Computed values

tetragonal HgCuAgSiSe4 (I-4), Bi atom occupying a Hg lattice site, 1 in 4 by r2SCAN+D3(BJ) (remark: doubtful: the moment doesn't fit the electron count, so bands are partly filled on this k-mesh) -> net spin magnetic moment per cell 0.555 μB, largest single-site spin moment (m_max) 0.196 μB
Ti4PtZn (P4/mmm) by rMS-RPBEl (remark: doubtful: it includes the strain energy of another functional's geometry) -> ΔE_f -0.47 eV per atom
monoclinic Ga3In6BP4As6 (C2) by MACE-MPA-0 (machine-learned potential) -> longitudinal sound velocity v_l (polycrystalline) 4.439 km/s, polycrystalline shear wave velocity 2.319 km/s, elastic Debye temperature θ_D 264.6 K
hexagonal V2Nb (P6_3/mmc), (10-10) surface, 8.7 Å film by GGA-PBEsol -> electron work function 4.18 eV
orthorhombic ordered Si1.5Ge0.5C (C222), neutral vacancy on the Si sublattice (next to 3 C and 1 Ge), 24-atom cell, from the pure elements by PET-MAD-S 1.6 (machine-learned potential) (remark: doubtful: a label or description may not fit the structure that was computed) -> energy of formation 1.48 eV
monoclinic WO3 (P2_1/c) by r²SCAN (remark: doubtful: it includes the strain energy of another functional's geometry) -> ΔE_f -2.32 eV per atom [experiment: formation enthalpy = -842.5 kJ/mol (298 K, Kubaschewski thermochemical tables)]
monoclinic BiSb3Te6 (Pm), atomically thin sheet, 1 layer by rev-vdW-DF2 -> hole conductivity effective mass (directional harmonic mean) 0.505 m_e
Y2ZrP3 (I4/mmm), (100) surface, 5.8 Å film by r2SCAN+SOC -> density of electronic states g(E) within roughly 0.2 eV on either side of the Fermi level 0.432 states/eV per atom
monoclinic Ta3Sc2C4 (C2/m), (001) surface, 13.7 Å film by r²SCAN -> specific surface energy 1.76 J/m2
Nb2Co3Cu (R-3m), neutral Cu vacancy, 24-atom cell, from the pure elements by r²SCAN (remark: doubtful: the cells may be in different spin or electronic states, so their differences needn't come from the stated change) -> energy of formation -0.50 eV
tetragonal Fe2Y3B2N3 (I4/mmm), (100) surface, 3.4 Å film by r²SCAN -> density of electronic states g(E) within roughly 0.2 eV on either side of the Fermi level 0.423 states/eV per atom, largest single-site spin moment (m_max) 2.452 μB
monoclinic ordered In0.6Ga0.4P (C2), (100) surface, 18.0 Å film by HSE06@PBE -> EA 3.14 eV
BaCaPt (P4/nmm), (100) surface, 11.8 Å film by GGA-PBEsol -> density of electronic states g(E) within roughly 0.2 eV on either side of the Fermi level 0.523 states/eV per atom
tetragonal IrCuLaGe2 (I-4m2), (100) surface, 4.2 Å film by LDA (remark: doubtful: it includes the strain energy of another functional's geometry) -> specific surface energy 1.27 J/m2
orthorhombic ScLaO3 (Pnma), P atom occupying an O lattice site (4-fold site), 1 in 24 by LDA -> net spin magnetic moment per cell 1 μB, largest single-site spin moment (m_max) 0.694 μB
Mo4S5SeTe2 (Pm), Cl substituting for Te (site 2 of 2), 1 in 4 by rVV10 -> calculated maximum gap around the Fermi energy 0.379 eV, calculated HOMO-LUMO gap 0.000 eV
tetragonal Mo5W2Ta (I4/mmm), vanadium atom occupying a W lattice site, 1 in 8 by HISS -> density of electronic states g(E) within roughly 0.4 eV on either side of the Fermi level 0.348 states/eV per atom
orthorhombic AuCu2RuLa4 (Pmm2) by r²SCAN -> polycrystalline shear wave velocity 1.449 km/s, elastic Debye temperature θ_D 165.2 K
TiTaSi2, (11-20)-oriented film, about 7 Å thick ({110} on the underlying cubic axes), with Al for the outermost Si by vdW-DF-cx -> density of electronic states g(E) within roughly 0.2 eV on either side of the Fermi level 0.917 states/eV per atom
RuRh2Pt (I4/mmm), (100) surface, 7.6 Å film by GGA-PBEsol -> specific surface energy 2.94 J/m2
tetragonal Pt2Rh4Sc2B (I4/mmm), (101) surface, 9.2 Å film by r²SCAN -> specific surface energy 2.20 J/m2
monoclinic SnY3Te2 (C2/c), I atom occupying a Te lattice site (site 2 of 2), 1 in 12 by r²SCAN -> unit cell dimension a 7.634 angstrom, unit cell dimension b 13.14 angstrom, unit-cell parameter c 7.598 angstrom, average of the 6 shortest interatomic distances from the doping site 3.251 angstrom, relative variation of the volume per atom 0.232 %
monoclinic CuBeSeTe (Cc) by PET-MAD-S 1.6 (machine-learned potential) -> shear modulus (VRH average) 17.35 GPa, VRH-averaged elastic modulus E 47.55 GPa, Γ-point frequency of the computational cell's topmost phonon branch 493.4 cm-1, formation energy referenced to the I-42d phases of Be2SeTe and Cu2SeTe 42.04 meV/atom, Poisson's ratio (Voigt–Reuss–Hill average) 0.371, longitudinal sound velocity v_l (polycrystalline) 3.927 km/s
trigonal Mg2SiO4 (P-3m1) by HSE12 -> calculated maximum gap around the Fermi energy 7.228 eV, calculated HOMO-LUMO gap 7.228 eV [experiment: Mg2SiO4 (forsterite, Pnma): band gap = 8.8 eV (298 K, approximate value)]
monoclinic Nb2TiC2 (C2/c) by r²SCAN -> unit cell dimension a 5.378 angstrom, unit cell dimension b 9.414 angstrom, unit-cell parameter c 5.385 angstrom, calculated density 6.645 g/cm^3, average nearest-neighbor distance ⟨d_NN⟩ 2.128 angstrom, angle β between the conventional lattice vectors a and c 109.1 °
orthorhombic Al3Cu2NiIr2 (Cmm2), neutral interstitial H atom, 32-atom cell by HSE06 -> density of electronic states g(E) within roughly 0.4 eV on either side of the Fermi level 0.326 states/eV per atom
trigonal RhTaBaO6 (P312), (11-20) surface, 7.9 Å film by GGA-PBEsol -> magnetization M 0.07 μ_B/atom
hexagonal ScYCSe (P6_3mc), (11-20) surface, 3.6 Å film by HSE06 -> calculated direct gap E_g,dir 2.105 eV
face-centered cubic Al, Ta at a substitutional site, 3.7% Ta by MN15-L -> density of electronic states g(E) within roughly 0.4 eV on either side of the Fermi level 0.394 states/eV per atom
BaNbRhO6 (P312), (11-20) surface, 5.3 Å film by LDA -> calculated direct gap E_g,dir 0.282 eV
tetragonal Sc2Sr2BaO6 (I4/mmm), Bi atom occupying a Sr lattice site, 1 in 6 by HSE06 -> calculated HOMO-LUMO gap 0.000 eV
triclinic Ni8Pt2Fe5Mn (P1) by GGA-PBEsol -> average distance d_avg from Mn to the 12 nearest atoms 2.540 angstrom